Computed values

W4Al4Bi3Sb (Imm2) by GGA-PBE → calculated band-gap energy 0.00 eV
SiO2, (100)-oriented slab, about 8 Å thick, with S for the outermost O by GGA-PBE → calculated band-gap energy 4.51 eV
Al2Ga2InAs5 (#8), (010) surface, 6.2 Å film by PBE+D3(BJ) → calculated band-gap energy 0.45 eV
AlGaInSb3 (#44) by HSE06@PBE → calculated band-gap energy 0.88 eV
ZrO2 (#137), (100) surface, 3.6 Å film by HSE06@PBE → calculated band-gap energy 5.41 eV [experiment: bulk ZrO2 (tetragonal, P42/nmc): band gap = 5.8 eV]
CdPbS2 (#31), (100) surface, 7.7 Å film by HSE → calculated band-gap energy 2.41 eV
HfSn3S8 (P-3m1) by HSE → calculated band-gap energy 1.58 eV
ordered SnS1.5Se0.5 (#8), nanosheet, 2 layers by DFT-LDA → calculated band-gap energy 0.84 eV
BiNaS2 (#43), (010) surface, 8.8 Å film by HSE06@PBE → calculated band-gap energy 1.71 eV [experiment: BiNaS2 (alloy, Fm-3m): band gap = 1.4 eV (nanostructure, optical absorption)]
ordered ZnTe0.25Se0.75 (#215) by PBEsol+D3(BJ) → calculated band-gap energy 0.84 eV
ordered Sn0.5Si0.5O2 (#18) by PBE0@PBE → calculated band-gap energy 5.17 eV
ordered Hf0.75Zr0.25C (#221) by r²SCAN → calculated band-gap energy 0.00 eV
beta-Sn3N4 (#176), (0001) surface, 5.2 Å film by BLYP → calculated band-gap energy 0.00 eV [experiment: bulk Sn3N4 (Fd-3m): band gap = 1.6 eV (powder, soft X-ray absorption and emission spectroscopy)]
Zr3GeO8 (#121) by HSE06@PBE → calculated band-gap energy 6.14 eV
Sc2Se3 (#62) by GGA-PBE → calculated band-gap energy 0.23 eV [experiment: Sc2Se3 (Fddd): band gap = 2.13 eV]
CdMgAsCl (#156) by HSE → calculated band-gap energy 0.36 eV
LaLuO3 (P3m1), (11-20) surface, 5.6 Å film by PBE+D3 → calculated band-gap energy 2.60 eV [experiment: LaLuO3 (Pnma): optical gap = 5.6 eV (at an unstated temperature, on a single crystal)]
IrCu3Al5 (Imm2), (010) surface, 6.5 Å film by GGA-PBEsol → calculated band-gap energy 0.00 eV
GeSi2N4 (#11) by GGA-PBE → calculated band-gap energy 3.71 eV
YNi2Si2 (I4/mmm), (100) surface, 4.0 Å film by r²SCAN → calculated band-gap energy 0.00 eV
PtSnS2Se2 (#6), nanosheet, 2 layers by PBE+D3(BJ) → calculated band-gap energy 0.80 eV
NaLaTe2 (R-3m) by vdW-DF-C09 → calculated band-gap energy 1.40 eV
Al9Rh2, (001)-oriented slab, about 9 Å thick, with Ru for the outermost Al by GGA-PBEsol → calculated band-gap energy 0.00 eV
Rh2S3 (#167), (0001) surface, 7.9 Å film by LAK → calculated band-gap energy 0.43 eV [experiment: bulk Rh2S3 (orthorhombic, Pbcn): band gap = 0.8 eV (thermal gap)]
Zr3S4Se2 (#12), nanosheet, 2 layers by PBE+D3(BJ) → calculated band-gap energy 0.62 eV
Ti2PbCaO6 (#123) by B3LYP → calculated band-gap energy 3.66 eV
Sc2AlN3, (10-10) film, about 8 Å thick ({211} on the underlying cubic axes) by HSE → calculated band-gap energy 1.61 eV
BiIn (#216) by DFT-LDA → calculated band-gap energy 0.00 eV
rhombohedral Bi (R-3m), (10-11) surface, 15.1 Å film by r²SCAN+D3(BJ)-ATM → calculated band-gap energy 0.00 eV [experiment: bulk Bi (R-3m): smallest direct gap = 0.01 eV (semimetal, gap at L point, approximate)]
NiPt2Co (#47), (110) surface, 4.3 Å film by BLYP → calculated band-gap energy 0.00 eV
rock-salt AgCl by HSE → calculated band-gap energy 2.44 eV [experiment: band gap = 3.2 eV (rock-salt, 300 K, indirect)]
Cd4S3Se (Cm) by PBE0@PBE → calculated band-gap energy 2.49 eV